First-principles data

Q: What does PBE give for rock-salt zirconium(III) nitride?
A: The mean atomic volume is 12 Å³/atom.
Experimentally, it has a volume of 11.99 Å³/atom (diffraction).

Task: estimate the PBEsol result for rutile tin(IV) oxide (P4$_{2}$/mnm).
Answer: mean atomic volume 12 Å³/atom
In the lab, it shows a volume of 11.91 Å³/atom (diffraction).

Q: What does PBE+D3(BJ) give for Td-tantalum iridium tetratelluride (+2% biaxial strain in (001), no Poisson relaxation)?
A: The theoretical energy gap is 0.0 eV.

Q: What does revPBE give for Ti$_{4}$O$_{5}$ (I4/m) (at p = 12 GPa)?
A: The average DOS within approximately ±0.2 eV of the Fermi level is 0.419 states/eV per atom.

Task: estimate the r²SCAN result for Ce$_{2}$Zn$_{17}$ (R$\bar{3}$m).
Answer: net magnetization 0.1 μB/atom

Q: What does PBE+U give for CuVTeSe (Pmm2)?
A: The average DOS within approximately ±0.2 eV of the Fermi level is 0.135 states/eV per atom, the DOS spin polarization near E$_{F}$ is 97.35 % and the maximum local spin moment is 2.080 Bohr magnetons.

Task: estimate the non-SCC DFTB (tight binding) result for w-boron nitride (uniaxial strain ε = +1.5% along [0001]).
Answer: theoretical energy gap 8.2 eV
Experiment gives unstrained BN (hexagonal (α-BN), P63/mmc) a band gap of 6.0 eV (approximate).

Task: estimate the PET-MAD-S 1.6 (machine-learned potential) result for rhombohedral potassium hexafluoroarsenate(V) (uniaxial strain ε = +1.5% along [11$\bar{2}$0]).
Answer: mean atomic volume 14 Å³/atom
Measurements on unstrained KAsF6 (R-3) find a volume of 14.17 Å³/atom (291 K, diffraction).

Q: What does SevenNet-l3i5 (machine-learned potential) give for SiSn (P3m1) (biaxially strained by -1% in the (0001) plane)?
A: The mean atomic volume is 28 Å³/atom.

Task: estimate the r²SCAN result for BaSrPb$_{2}$O$_{6}$ (P4mm).
Answer: mean atomic volume 16 Å³/atom

Task: estimate the LDA result for VSe (P63mc).
Answer: net magnetization 1.5 μB/atom

Task: estimate the PBE result for TaIr (P4/mmm).
Answer: average DOS within approximately ±0.2 eV of the Fermi level 0.741 states/eV per atom and mean carrier speed at the Fermi energy 6.295 10⁵ m/s

Q: What does PBEsol+D3(BJ) give for β-GaS (P63/mmc) (on the lattice of GaSe)?
A: The theoretical min. direct gap is 0.921 eV.
When unstrained GaS (hexagonal layered, P63/mmc) is measured, the smallest direct gap is 3.1 eV.

Task: estimate the HSE06 result for ZrGe2N4 (R3m) (-1.5% uniaxial strain along [0001]).
Answer: theoretical energy gap 2.2 eV

Q: What does PET-OMat-S (machine-learned potential) give for FeCo$_{3}$Ni (R3m)?
A: The compression modulus is 171 GPa.

Task: estimate the LDA result for zirconium monosulfide (P6$_{3}$/mmc).
Answer: lowest q = 0 optical phonon frequency ν$_{opt}$ (minus sign if imaginary) 185.3 1/cm